Calculated properties

cubic dicalcium silicide
functional: r²SCAN
average volume per atom: 30.6 Å3/atom

lithium metaarsenate (LiAsO$_3$) (R3c, No. 161)
functional: r²SCAN
average volume per atom: 8.6 Å3/atom
lab value: LiAsO3 (R-3): volume = 9.48 Å³/atom (diffraction)

K$_2$CoCr$_4$O$_{14}$·2H$_2$O (P$\bar{1}$, No. 2)
functional: r2SCAN+rVV10
average volume per atom: 12.9 Å3/atom

yttrium iron chromium oxide Y$_2$FeCrO$_6$ (P2$_1$/c, No. 14)
functional: r²SCAN
average volume per atom: 11.1 Å3/atom

LiTl3O2 (C2/m)
functional: r²SCAN
average volume per atom: 20.5 Å3/atom

calcium lanthanum phosphide Ca$_3$LaP$_3$ (P2$_1$3, No. 198)
functional: r²SCAN
average volume per atom: 24.7 Å3/atom

Pu$_2$Ir$_3$Ga intermetallic (R$\bar{3}$m, No. 166)
functional: r²SCAN
average volume per atom: 18.0 Å3/atom

ZnAlPSe (R3m, No. 160)
functional: r2SCAN+rVV10
average volume per atom: 21.3 Å3/atom

Zn2AlO2N (Pca21)
functional: r2SCAN+rVV10
average volume per atom: 11.2 Å3/atom

cadmium indium tin arsenide CdIn$_2$SnAs$_4$ (I$\bar{4}$2m, No. 121)
functional: HSE06+D3
average volume per atom: 27.2 Å3/atom

C3As4 (P-43m)
functional: r²SCAN
average volume per atom: 13.6 Å3/atom

potassium magnesium arsenide KMgAs (P4/nmm, No. 129)
functional: r²SCAN
average volume per atom: 26.7 Å3/atom

RhBe$_8$Sn$_3$Si$_4$As$_{16}$ (I$\bar{4}$, No. 82)
functional: r²SCAN
average volume per atom: 20.2 Å3/atom

barium tellurite (BaTeO$_3$) (P2$_1$/m, No. 11)
functional: HSEsol
average volume per atom: 18.0 Å3/atom
lab value: volume = 18.76 Å³/atom (diffraction)

Pt5Te4 (P21/c)
functional: r²SCAN
average volume per atom: 21.9 Å3/atom

Y2ZrN3 (Immm)
functional: r²SCAN
average volume per atom: 13.6 Å3/atom